Crystal; Symmetry; System; Theory; Volume per atom [Å^3/atom]; expt.
Cd2OTe; I-42d; -; DFT (PBEsol); 23; -
3R-S2Ta; -; -; HSE06+D3(BJ); 18; S2Ta (Fmm2): volume = 35.06 Å³/atom (diffraction)
ordered MgSe0.5S0.5; Pmc21; 1 + 1 superlattice; hybrid DFT (HSE06); 24; -
CuGa2Ni3Ti2; P3m1; -; DFT (r2SCAN); 13; -
GeS2; P21/c; -; HSE06+D3; 26; GeS2 (I-42d): volume = 22.88 Å³/atom (diffraction)
Ag3Sn; Imm2; -; PET-MAD-S 1.6 (machine-learned potential); 19; Ag3Sn (Pmmn): volume = 18.49 Å³/atom (diffraction)
ZrNbCN; Pmma; -; HSE03+SOC; 11; -
CrB-type YGe; Cmcm; -; hybrid DFT (HSE06); 23; -